Simulation summary

Cd2ZnSe3 in I-4m2 by PBE -> cell length a 4.250 Å, lattice parameter c 18.22 Å, D_calc 5.318 g/cc, average nearest-neighbor distance 2.588 Å, minimum atomic pair distance r_min 2.513 Å
D03 Mg3Pr by SCAN (remark: not the ground state) -> volume per atom 25.7 Å³ per atom [measured: volume 25.48 Å³/atom (diffraction)]
TiAl in P-6m2, (11-20) surface, 4.3 Å film by r2SCAN -> electronic density of states near the Fermi level (within about 0.2 eV) 1.042 states/eV per atom
(001)-oriented AuCd-type MoIr surface, thickness t = 19.2 Å by PET-OMAD-S (machine-learned potential) -> specific surface energy 2.65 J m-2